First-principles data

Within SevenNet-0 (machine-learned potential), KMgBO₃ (C2/c) is found to have a volume of 12.1 Å3/atom. As measured, KMgBO3 (P213) has a volume of 13.30 Å³/atom (295 K, diffraction).
TiIrBi (F-43m) was studied in GGA-PBEsol (remark: doubtful: two programs disagree under PBEsol), where its electron band mass equals 0.20 m_e.
Ba₂CaMoO₆ (C2/m) was studied in HISS, where its calculated Eg equals 4.32 eV.
NbVO₅ (Ama2) (biaxially strained by +2.4% in the (001) plane) was studied in GGA-PBEsol, where its E_strained − E_unstrained equals 3.831 meV per atom and its half-trace of the in-plane stress tensor (compression negative) equals 1.307 GPa.
Within N12-SX, MgCa2F6 (P-31m) (+3% uniaxial strain along [0001]) is found to have a calculated direct band gap of 9.341 eV.
Fr₃YF₆ (I4/m) was studied in BEEF-vdW, where its volume equals 26.9 Å3/atom.
Within HSE, LaGaCO (R-3m) is found to have a calculated direct band gap of 1.710 eV.
BaSrNF (R3m) was studied in GGA-PBEsol, where its electron band mass equals 0.34 m_e.